According to HSEsol+SOC, CdY4La (#123) has a volume of 31.0 Å^3/atom. According to r²SCAN, hexagonal Pd2Ge has a volume of 15.0 Å^3/atom. At the PET-OMAD-S (machine-learned potential) level, Cu3K3Sb2 (#166) shows a volume of 27.0 Å^3/atom. According to GFN1-xTB (tight binding), ordered AgCl0.75Br0.25 (#121) (uniaxial [001] strain of -1.5%) has a volume of 28.6 Å^3/atom. At the PET-OMAD-S (machine-learned potential) level, ZnAgSr (#44) shows a volume of 23.6 Å^3/atom. According to PBEsol, ordered Hg0.4Mg0.6S0.8Se0.2 (#160) has a volume of 24.3 Å^3/atom. At the r²SCAN level, Ga4Sc3Si2 (#189) shows a volume of 17.3 Å^3/atom. At the HSE12 level, Cu3AsS4 (P-43m) shows a volume of 18.4 Å^3/atom. When Cu3AsS4 (Pmn21) is measured, the volume is 18.46 Å³/atom (diffraction). According to PET-MAD-S 1.6+D3(BJ) (machine-learned potential), ordered Si0.25Ge0.75S1.5Se0.5 (#1) (remark: doubtful: it relaxed to a cell whose proportions differ from the given one's by over 8%) has a volume of 27.1 Å^3/atom. At the r²SCAN+rVV10 level, ZnB2O4 (C2/c) shows a volume of 7.9 Å^3/atom. At the LAK level, ordered BaZn0.5Cd0.5 (#123) shows a volume of 39.3 Å^3/atom. According to PBEsol, SnGe3Si6 (I-4m2) (-3% uniaxial strain along [110]) has a volume of 21.8 Å^3/atom. According to MACE-MPA-0 (machine-learned potential), ScAl3N4 (Amm2) has a volume of 11.6 Å^3/atom. At the PET-OMAD-S+D3(BJ) (machine-learned potential) level, K2TeBr4I2 (#139) shows a volume of 33.6 Å^3/atom. According to mBEEF, A-type yttrium oxide has a volume of 13.7 Å^3/atom. As measured, Y2O3 (Ia-3) has a volume of 14.90 Å³/atom (295 K, diffraction). At the optB88-vdW level, D03 YMg3 (#225) shows a volume of 24.1 Å^3/atom. According to HISS, Zn2TiGeO6 (R3) has a volume of 9.6 Å^3/atom. According to HSE12s, Au3AgBi2 (I4/mmm) has a volume of 24.2 Å^3/atom. At the r²SCAN+SOC level, tantalum monoxide (#166) shows a volume of 11.0 Å^3/atom. Experimentally, TaO (Fm-3m) has a volume of 10.50 Å³/atom (diffraction). At the r²SCAN level, Y2La3Cd (#123) shows a volume of 34.1 Å^3/atom. At the r²SCAN level, WV5N6 (#189) shows a volume of 8.8 Å^3/atom. According to LDA, RbHI2 (#140) has a volume of 33.5 Å^3/atom. At the rVV10 level, ordered GeTe0.5SSe0.5 (#8) shows a volume of 29.8 Å^3/atom. According to optB88-vdW, ordered CaSnSb0.5P0.5 (#99) has a volume of 29.7 Å^3/atom. At the LDA level, SrNi2In2 (I4/mmm) shows a volume of 19.6 Å^3/atom. At the PET-MAD-S 1.6 (machine-learned potential) level, Be4CsP2As (#123) shows a volume of 17.7 Å^3/atom. At the HSE06 level, La3YSc4Sb4 (I4mm) shows a volume of 27.8 Å^3/atom. According to PBEsol, HfCu2Ba2Se3S2 (#12) has a volume of 22.9 Å^3/atom. According to PET-MAD-S 1.6 (machine-learned potential), Sn5Si (#189) has a volume of 25.3 Å^3/atom. According to r²SCAN, Al3NPAs (P3m1) has a volume of 17.6 Å^3/atom. At the HSE06 level, Ni3Mo2NbTi6 (#65) shows a volume of 14.8 Å^3/atom. According to PET-OMAD-S+D3(BJ) (machine-learned potential), AlGa5Sb6 (#156) has a volume of 27.6 Å^3/atom.